Calculated properties

* Cu2LaCaSi2Ge2 (Amm2, No. 38), superlattice period 1 + 1: GGA-PBEsol energy of formation -0.5 eV per atom
* ordered CsBa0.5Sr0.5Sb (Pccm, No. 49), superlattice period 1 + 1: PET-OMAD-S (machine-learned potential) energy of formation -0.8 eV per atom
* Fe-Pd-Ag compound FePd2Ag (P4/mmm, No. 123): MACE-MPA-0 (machine-learned potential) energy of formation -0.1 eV per atom
* manganese cobalt nickel silicide Mn2CoNiSi2 (P21/c, No. 14), superlattice period 2 + 2: r²SCAN energy of formation -0.5 eV per atom
* CsBrCl2 (R-3m): SevenNet-l3i5 (machine-learned potential) energy of formation -1.2 eV per atom
* Al-Y-Ag compound AlYAg2 (Fm-3m, No. 225): GGA-PBEsol energy of formation -0.4 eV per atom
* HgAuCsTeSe (Aem2, No. 39), superlattice period 1 + 1: GGA-PBEsol energy of formation -0.5 eV per atom
* ordered K0.5Na0.5CuTe (P-3m1, No. 164): optB88-vdW energy of formation -0.5 eV per atom
* Ba-Ca-Mg-Pb compound Ba2CaMgPb2 (Pmc21, No. 26), superlattice period 1 + 1: MS2 (remark: doubtful: it includes the strain energy of another functional's geometry) energy of formation -0.6 eV per atom
* ordered NbMo2.5W2.5 (P2/c, No. 13), superlattice period 2 + 2: HSE energy of formation -0.1 eV per atom
* Zr-Mn-Co-Sn compound ZrMnCoSn (F-43m, No. 216): GGA-PBEsol (remark: doubtful: the cells may be in different spin or electronic states, so their differences needn't come from the stated change) energy of formation -0.2 eV per atom
* ordered Ga0.5In0.5O (R-3m, No. 166): mBEEF (remark: doubtful: it includes the strain energy of another functional's geometry) energy of formation -1.3 eV per atom
* MnFeAl4 (P4/mmm): GGA-PBEsol energy of formation -0.3 eV per atom
* RuCoCaSiGe (P4mm, No. 99), superlattice period 1 + 1: SCAN (remark: doubtful: it includes the strain energy of another functional's geometry) energy of formation -0.6 eV per atom
* NiZn3 (I4/mmm): r²SCAN energy of formation -0.2 eV per atom
* D03 triiron aluminide: GGA-PBEsol energy of formation -0.2 eV per atom [experimental value: formation enthalpy -0.202 eV/atom (assessed experimental data)]
* Zr2Hf2CN2 (P2, No. 3), superlattice period 2 + 2: GGA-PBEsol energy of formation -1.4 eV per atom
* ordered ZnS0.5Se0.25Te0.25 (I-4, No. 82): BLYP (remark: doubtful: it includes the strain energy of another functional's geometry) energy of formation -0.7 eV per atom
* rocksalt strontium monoxide (Fm-3m, No. 225): r²SCAN energy of formation -3.0 eV per atom [experimental value: formation enthalpy -592 kJ/mol (NaCl type, 298 K)]
* zirconium tantalum niobium nitride ZrTaNbN (P4mm, No. 99), superlattice period 1 + 1: GGA-PBEsol energy of formation -0.9 eV per atom
* calcium lead selenide CaPb2Se3 (Immm, No. 71): SevenNet-0 (machine-learned potential) energy of formation -1.0 eV per atom
* hafnium zirconium cadmium carbide HfZrCdC (C2/m, No. 12), superlattice period 2 + 2: r²SCAN energy of formation -0.7 eV per atom
* Sc-Hf-In compound Sc2HfIn (P4/mmm, No. 123): r²SCAN energy of formation -0.3 eV per atom
* W-Ir compound WIr5 (Cmmm, No. 65): OFR2 (remark: doubtful: it includes the strain energy of another functional's geometry) energy of formation -0.2 eV per atom